{"compound": "CuAu-type InGaP2", "system": "(001) in-plane biaxial strain of +1%", "method": "PBEsol", "effective mass of electrons [mₑ]": 0.08, "experiment": "InGaP2 (alloy, F-43m): electron mass 0.092 m_e (film, optically detected cyclotron resonance)"}
{"compound": "BaMg2P2", "space_group": "P-3m1", "method": "mBJ", "effective mass of electrons [mₑ]": 0.46}
{"compound": "NaN3", "space_group": "R-3m, no. 166", "method": "PBEsol+D3(BJ)", "effective mass of electrons [mₑ]": 1.50}
{"compound": "CdHgS2", "space_group": "P-4m2", "method": "GLLB-SC", "effective mass of electrons [mₑ]": 0.10}